First-principles data

| formula | symmetry | case | method | remark | calculated E_gap [eV] | measured |
|---|---|---|---|---|---|---|
| coesite (SiO2) | - | +0.5% biaxial strain in the (010) plane | HSE06 | - | 7.6 | unstrained SiO2 (phase not stated): band gap 9.0 eV (300 K) |
| tetragonal La2PdZnAs2O2 | P-4m2 | -0.8% uniaxial strain along [100] | HSE06 | - | 0.0 | - |
| tetragonal SrRuO3 | I4/mcm | +2% uniaxial strain along [001] | r2SCAN+SOC | - | 0.0 | unstrained SrRuO3 (Pnma): band gap 0 eV (a metal, no gap) |
| tetragonal lithium silver bromide (Li3AgBr2) | I4/mmm | - | HSE06 | - | 0.4 | - |
| trigonal Be3Mg3S5Te | P3m1 | - | SCAN+rVV10 | - | 2.0 | - |
| rhombohedral radium aluminum bromide (RaAl2Br6) | R3 | - | B1WC | - | 4.4 | - |
| Ba2BiTaO6 | R-3 | +2% biaxial strain in the (10-10) plane, other dimensions held | HISS | doubtful: the cells may differ in a second way, such as a distortion that only some of them made, so their differences needn't come from the stated change | 4.1 | Ba2BiTaO6 (R-3): band gap 3.2 eV (film, 40 nm, optical absorption) |
| orthorhombic Zn3S2Te | Imm2 | - | PBEsol+D3(BJ) | - | 1.0 | - |
| orthorhombic titanium vanadium silicide (Ti2VSi3) | Amm2 | - | HSE06 | - | 0.0 | - |
| CsScS2 | P63/mmc | at 6 GPa | DD-r2SCANH | - | 3.0 | - |
| B8 BaO | - | - | HSE06 | - | 3.8 | BaO (Fm-3m): band gap 4.2 eV (single crystal) |
| TaNi5 | Cmmm | -2.25% biaxial strain in the (001) plane, other dimensions held | HSE06 | - | 0.0 | - |